Calculated properties

We ran PBEsol on Sn6Cu3Ni2Co in P3m1, trigonal and found that its density of electronic states g(E) within roughly 0.4 eV on either side of the Fermi level is 0.490 states/eV per atom.
When Ga2CdHf in P4/mmm, tetragonal is calculated with MS-PBEl, the density of electronic states g(E) within roughly 0.2 eV on either side of the Fermi level is 0.323 states/eV per atom and the ⟨vF⟩ is 7.781 10⁵ m/s.
When scandium trifluoride in Pm-3m, cubic (-3% strain applied along the [110] axis) is calculated with GW (G0W0 from LDA), the computed band-gap energy is 11.16 eV.
We ran HSE06 on Zn2SnMgO4 in P2/m, monoclinic and found that its computed smallest direct gap is 2.041 eV.
We ran PBEsol on TiCo6Si5 in Cmmm (at 6 GPa) and found that its V/N is 10.5 A^3/atom.
When C14H22CuN4 in P-1, triclinic (pressure: 0.5 GPa) is calculated with PBEsol+SOC, the maximum local spin moment is 0.518 Bohr magnetons and the maximum on-site orbital magnetic moment (absolute value) is 0.023 Bohr magnetons.
When Si8Ge3C3Sn2 in Pm, monoclinic (pressure: 1.5 GPa) is calculated with PBEsol, the density of electronic states g(E) within roughly 0.4 eV on either side of the Fermi level is 0.147 states/eV per atom.
We ran B1WC on Zn2Cu4SiGeSe6Te2 in Pm, monoclinic (shear strain of +5.4% between the [010] and [100] directions) and found that its computed band-gap energy is 0.84 eV.
When InLu3Mg2 in Cmmm, orthorhombic (lattice parameters set to Mg2La3In values) is calculated with PBEsol, the average nearest-neighbor distance ⟨dNN⟩ is 3.336 Å and the mean distance between the Lu site and its first-shell neighbors is 3.476 Å.
We ran HSE06 on MnK2GeF6 in R-3, rhombohedral (↑↑↓) (remark: doubtful: the k-mesh, or the interpolation on it, may be too coarse) and found that its relative total energy (ferromagnetic start = 0) is -2.910 meV per Mn atom.
When CoCr2Se4 in C2/m (+1.5% biaxial strain in the (001) plane) is calculated with vdW-DF-C09, the density of electronic states g(E) within roughly 0.2 eV on either side of the Fermi level is 0.418 states/eV per atom, the DOS spin polarization near EF is 62.69 % and the maximum local spin moment is 3.078 Bohr magnetons.
When Pt3CrTi4 in P4/mmm, tetragonal is calculated with PET-OMat-S (machine-learned potential), the bulk elastic modulus is 175 GPa.
We ran MACE-MPA-0+D3(BJ) (machine-learned potential) on InZnPTe in R3m, rhombohedral and found that its elastic tensor component C44 is 17.03 GPa, its polycrystalline Poisson's ratio ν (Hill average) is 0.344, its longitudinal sound speed in the polycrystalline material is 4.186 km s⁻¹, its S-wave velocity of the polycrystalline material is 2.042 km s⁻¹ and its Debye temperature from elastic wave velocities is 227.7 K.
We ran PET-OMat-S (machine-learned potential) on Al5Co4Mo in P4/mmm, tetragonal and found that its elastic tensor component C44 is 131.7 GPa, its polycrystalline Poisson's ratio ν (Hill average) is 0.284, its longitudinal sound speed in the polycrystalline material is 6.887 km s⁻¹, its S-wave velocity of the polycrystalline material is 3.784 km s⁻¹ and its Debye temperature from elastic wave velocities is 543.7 K.
We ran PBEsol on Sn3Be2Se4Te in R3m and found that its ρ is 5.018 g/cm3, its average nearest-neighbor distance ⟨dNN⟩ is 2.533 Å, its lattice constant a is 3.789 Å, its unit-cell edge length c is 65.27 Å and its mean distance between the tin site and the 4 closest atoms is 2.962 Å.
When cesium uranyl bromide in C2/m, monoclinic is calculated with r2SCAN, the static relative permittivity is 6.3.
When cubic Laves phase PbAu2 (-1% isotropic strain within the (001) plane) is calculated with EAM (force field), the V/N is 21.0 A^3/atom. In experiments on unstrained PbAu2 (Fd-3m), the volume is 20.75 Å³/atom (diffraction).
When Ga8Mn3Hf in P3m1, trigonal is calculated with MS1, the net spin moment is 0.95 μ_B/atom.
When indium disilicate in P2_1/m, monoclinic (+1.5% strain applied along the [100] axis) is calculated with PBEsol, the V/N is 11.9 A^3/atom. In experiments on unstrained In2Si2O7 (C2/m), the volume is 11.89 Å³/atom (300 K, diffraction).
We ran r2SCAN on Nb2TaTi3GeSi2 in Ima2, orthorhombic and found that its V/N is 16.0 A^3/atom.
When VNiSb2 in P6_3/mmc, hexagonal is calculated with MACE-MPA-0 (machine-learned potential), the minimum optical phonon frequency ω_min at the Γ point (imaginary modes negative) is 63.28 cm^-1.
When aluminum tetraoxycarbide in Cmc2_1, orthorhombic (-0.5% strain applied along the [100] axis) is calculated with r2SCAN, the onset energy of strong light absorption (abs. coeff. 10/μm) is 5.679 eV, the power reflection coefficient at 589 nm is 8.308 %, the n(589 nm) is 1.810, the extinction coefficient κ (λ = 589 nm) is 0.000, the n(193 nm) is 2.279 and the extinction coefficient κ (λ = 193 nm) is 0.389. In experiments on unstrained Al4CO4 (orthorhombic), the refractive index is 1.985 (at 589 nm, least principal value).
We ran r2SCAN on Pd5AuAgIn5 in Cm (-0.5% biaxial strain in the (100) plane) and found that its lattice constant a is 9.679 Å, its unit cell dimension b is 5.616 Å, its unit-cell edge length c is 9.025 Å, its ρ is 9.552 g/cm3, its average nearest-neighbor distance ⟨dNN⟩ is 2.749 Å and its smallest first-neighbour distance of palladium is 2.719 Å.
When V2TiSrO8 in P-3m1, trigonal (+1.2% isotropic strain within the (11-20) plane) is calculated with r2SCAN, the V/N is 14.9 A^3/atom.
When GaMnCo2 in Pm-3m, cubic is calculated with PBEsol+DMFT, the maximum long-time d-shell magnetic moment in the paramagnetic phase is 3.492 Bohr magnetons and the highest instantaneous on-site magnetic moment of the d electrons is 3.669 Bohr magnetons.
When NiCo3Ca2Si4 in C222, orthorhombic is calculated with BEEF-vdW (remark: doubtful: it includes the strain energy of another functional's geometry), the ΔHf is -0.56 eV per atom.
When In2CuPd3 in P3m1, trigonal is calculated with SevenNet-0 (machine-learned potential), the isotropic shear modulus μ (Hill approximation) is 16.00 GPa, the isotropic Young's modulus in the Voigt–Reuss–Hill (VRH) scheme is 45.40 GPa, the elastic tensor component C11 is 92.07 GPa, the elastic tensor component C12 is 80.98 GPa, the elastic tensor component C13 is 98.17 GPa and the elastic tensor component C33 is 182.4 GPa.
When RuLa3Si in Pm-3m, cubic is calculated with PBEsol (remark: without LO-TO splitting), the highest Γ-point phonon frequency is 145 cm^-1.
When thiourea (CH4N2S) phase VI in Pnma, orthorhombic (pressure: 4 GPa) is calculated with HSE06+D3, the computed smallest direct gap is 4.272 eV and the reciprocal of the direction-averaged inverse hole effective mass is 1.513 m_e.
We ran MACE-MPA-0 (machine-learned potential) on Pb5Co2 in R-3m, rhombohedral (remark: without LO-TO splitting) and found that its highest Γ-point phonon frequency is 171 cm^-1.
We ran HSE06 on In2Ta3Zr3 in I4mm, tetragonal and found that its computed band-gap energy is 0.00 eV.
When Al6Ga2Mn in P-62m, hexagonal is calculated with MACE-MPA-0 (machine-learned potential), the ΔHf is -0.09 eV per atom.